DFT results

| formula | space group | system | functional | remark | result | expt. |
|---|---|---|---|---|---|---|
| tetragonal Fe2CoPd intermetallic | P4/mmm, no. 123 | on the lattice of Fe2CoNi | DFT-LDA | doubtful | spin polarization ratio near the Fermi energy -0.97 % | - |
| tetragonal ordered Zr0.5Ti0.5Cu | P4mm, no. 99 | - | DFT (PBEsol) | - | spin polarization ratio near the Fermi energy -0.24 %; largest atomic spin magnetic moment 0.687 μB | - |
| Sr2RuSnO6 | P4/mmm | at 2 GPa | DFT (PBE) | not the ground state; doubtful | spin polarization ratio near the Fermi energy -21.46 %; largest atomic spin magnetic moment 1.273 μB | - |
| trigonal CoPdMn intermetallic | P-3m1, no. 164 | - | DFT (PBEsol) | not the ground state | spin polarization ratio near the Fermi energy 7.14 % | - |
| tetragonal strontium hafnium ruthenium oxide (Sr3HfRuO7) | I4mm, no. 107 | +0.8% biaxial strain in the (001) plane | DFT (PBE) | - | spin polarization ratio near the Fermi energy -51.86 %; largest atomic spin magnetic moment 1.512 μB; average in-plane stress (tensile positive) 2.066 GPa | - |
| trigonal tantalum tungsten chromium nitride (TaWCrN3) | P3m1, no. 156 | - | WC | doubtful: the result may owe much to the strain of another method's geometry | spin polarization ratio near the Fermi energy 81.72 %; largest atomic spin magnetic moment 1.725 μB | - |
| monoclinic chromium telluride (Cr5Te8) | C2/m, no. 12 | +2% biaxial strain in the (001) plane | DFT-LDA | - | spin polarization ratio near the Fermi energy 18.06 %; largest atomic spin magnetic moment 2.644 μB; strain-induced change in total energy 5.903 meV atom⁻¹; average in-plane stress (tensile positive) 2.056 GPa | - |
| fcc cobalt | - | spins ferromagnetic | DFT (PBEsol) | - | spin polarization ratio near the Fermi energy -68.47 %; largest atomic spin magnetic moment 1.734 μB | Co (cubic close-packed (fcc), nanocrystalline, Fm-3m): ordered moment = 1.8 μB (film, 21.6 nm, for Co, 300 K, SQUID magnetometry) |
| hexagonal CeGa2 intermetallic | P6/mmm, no. 191 | - | DFT (PBEsol) | - | spin polarization ratio near the Fermi energy 64.08 %; largest atomic spin magnetic moment 0.389 μB | - |
| MnFe2CoPt2 | P2/m | - | DFT (PBE) | - | spin polarization ratio near the Fermi energy -50.53 % | - |
| Bi2RuAlO6 | P4/mmm | - | DFT (PBE) | doubtful | spin polarization ratio near the Fermi energy -8.04 %; largest atomic spin magnetic moment 0.510 μB | - |
| Sc2MoN2O2 | P-6m2 | on the lattice of Y2MoN2O2 | DFT (PBEsol) | doubtful | spin polarization ratio near the Fermi energy -9.98 % | - |
| vanadium disulfide (VS2) | - | 2D slab | DFT (PBEsol) | - | spin polarization ratio near the Fermi energy -9.90 %; largest atomic spin magnetic moment 0.685 μB | - |
| tetragonal molybdenum vanadium nitride (MoVN2) | P4/mmm, no. 123 | on the lattice of ZrVN2 | WC | doubtful | spin polarization ratio near the Fermi energy 18.31 %; largest atomic spin magnetic moment 0.993 μB | - |
| trigonal TiSi2C2Sn | P3m1, no. 156 | at 2 GPa | DFT (PBEsol) | doubtful | spin polarization ratio near the Fermi energy 32.81 % | - |
| EuSnN2 | P3m1 | +1.6% biaxial strain in the (0001) plane, other dimensions held | DFT (PBE) | doubtful | spin polarization ratio near the Fermi energy 88.66 % | - |
| CaCu5-type lanthanum pentanickel | P6/mmm, no. 191 | +1.5% biaxial strain in the (11-20) plane | DFT (PBEsol) | - | spin polarization ratio near the Fermi energy -26.85 %; largest atomic spin magnetic moment 0.323 μB; strain-induced change in total energy 4.313 meV atom⁻¹; average in-plane stress (tensile positive) 3.513 GPa | - |
| spinel V3O4 | - | - | DFT (PBE) | not the ground state | spin polarization ratio near the Fermi energy 30.16 %; largest atomic spin magnetic moment 1.477 μB | - |
| vanadium tin sulfide (VSnS4) | - | 2D slab | DFT (PBEsol) | doubtful | spin polarization ratio near the Fermi energy 61.30 %; largest atomic spin magnetic moment 0.753 μB | - |
| tetragonal Ba2Mn3As2O2 | I-4m2, no. 119 | - | DFT (PBEsol) | doubtful | spin polarization ratio near the Fermi energy -40.60 % | - |
| magnetite (ferroferric oxide) | Fd-3m, no. 227 | - | r2SCAN meta-GGA | doubtful: the average over energy may be far from the value at the Fermi level itself, and can even change the other way | spin polarization ratio near the Fermi energy -79.02 % | - |
| NiCrS2Br2 | - | sheet | DFT (PBEsol) | doubtful | spin polarization ratio near the Fermi energy -39.01 % | - |
| tetragonal erbium niobate (ErNbO4) | I-4m2, no. 119 | -1% biaxial strain in the (001) plane | DFT (PBEsol) | - | spin polarization ratio near the Fermi energy -100 %; largest atomic spin magnetic moment 2.854 μB; strain-induced change in total energy 2.289 meV atom⁻¹; average in-plane stress (tensile positive) -2.620 GPa | - |
| Cu2CdSnO4 | P-3m1 | - | DFT (PBEsol) | - | spin polarization ratio near the Fermi energy -35.12 %; largest atomic spin magnetic moment 0.176 μB | - |